Simulation summary

Crystal	Symmetry	System	expt.	Functional	Remark	Result
monoclinic ordered Al$_{0.5}$Sc$_{0.25}$In$_{0.25}$N	P2/m, no. 10	uniaxial ε_[001] = +2.4%, ε$_⊥$ = 0	-	r2SCAN	doubtful	effective mass of electrons 0.59 m_0
L12 AuCu$_3$	Pm$\bar{3}$m, no. 221	-	formation enthalpy -26.8 kJ/mol (L12)	PBE	-	E$_{form}$ -0.04 eV/atom
rhombohedral ordered Al$_{0.5}$InGa$_{0.5}$O$_3$	R3, no. 146	-	-	PET-MAD-S 1.6 (machine-learned potential)	-	average volume per atom 10.8 Å³/atom
MnFePt6	P4/mmm	-	-	PBEsol	-	electronic DOS in a window of about ±0.2 eV centered on the Fermi energy 0.841 states/eV per atom; spin polarisation of the electronic states near the Fermi level -0.43 %; largest local spin magnetic moment μ$_{spin}$ 3.735 Bohr magnetons
tetragonal TiNbCo$_4$Al$_2$	P$\bar{4}$m2, no. 115	(001) biaxial strain, ε = -0.5%	-	PBE	-	cell length a 3.547 angstrom; length of lattice vector c 8.152 angstrom; calculated density 6.971 g/cc; mean nearest-neighbour (NN) spacing 2.508 angstrom; minimum first-shell distance around Co 2.508 angstrom; longest Co–neighbour distance in the first coordination sphere 2.737 angstrom
BC8 Ge	-	-	-	r2SCAN	-	lowest q = 0 optical phonon frequency ν$_{opt}$ (minus sign if imaginary) 90.45 cm^-1
rhombohedral AuVO$_2$	R$\bar{3}$m, no. 166	-	-	PBE	-	average volume per atom 16.1 Å³/atom
orthorhombic ordered Sn$_{0.5}$Ge$_{0.125}$Si$_{0.375}$	Pmm2, no. 25	-	-	r2SCAN	-	cell length a 4.238 angstrom; b lattice parameter 4.272 angstrom; length of lattice vector c 12.13 angstrom; calculated density 4.776 g/cc; mean nearest-neighbour (NN) spacing 2.571 angstrom
AlSe	-	sheet	-	HSE06@PBE	-	computed minimum vertical band gap 3.320 eV
wurtzite GaAs	P63mc	-	GaAs (F-43m): Poisson's ratio 0.24, Vickers hardness 6.8 GPa (load 0.5 N, 295 K), longitudinal speed of sound 5.12 km/s, transverse speed of sound 3.35 km/s (single crystal, 300 K, piezoelectrically active shear mode); GaAs (cubic, F-43m): Debye temperature 344 K	MACE-MPA-0 (machine-learned potential)	-	elastic stiffness c44 25.80 GPa; polycrystalline Poisson's ratio ν (Hill average) 0.292; empirical-model Hv 4.794 GPa; longitudinal sound speed in the polycrystalline material 4.620 km/s; speed of sound (shear waves, polycrystal) 2.503 km/s; θ$_D$^el 289.5 K
tetragonal PbSrHf$_2$O$_6$	P4/mmm, no. 123	at 3 GPa	-	PET-OMat-S (machine-learned potential)	-	bulk elastic modulus 177 GPa
trigonal VSnSe$_4$	P$\bar{3}$m1, no. 164	-	-	PBE	-	total magnetic moment per atom 0.19 μB/atom
Al8Cu2PtRu	C2	biaxial ε∥ = +1%, (001) plane	-	PBE	-	electronic DOS in a window of about ±0.4 eV centered on the Fermi energy 0.454 states/eV per atom; strain energy 1.161 meV/atom; mean in-plane normal stress in the tension-positive convention 1.171 GPa
monoclinic AsNiSe$_3$	C2/m, no. 12	at 4.5 GPa	-	rVV10	-	average volume per atom 20.4 Å³/atom
super-tetragonal BiFeO$_3$	-	(001) biaxial strain, ε = +0.8%	BiFeO3 (perovskite): saturation moment per atom 0.01 μB (in a saturating field, 5 K, weak ferromagnetism of canted antiferromagnet, epitaxial film, SQUID magnetometry)	rev-vdW-DF2	-	total magnetic moment per atom 0.00 μB/atom
hexagonal Cr$_2$SbP$_2$	P6$_3$/mmc, no. 194	-	-	r²SCAN+rVV10	-	electronic DOS in a window of about ±0.2 eV centered on the Fermi energy 0.897 states/eV per atom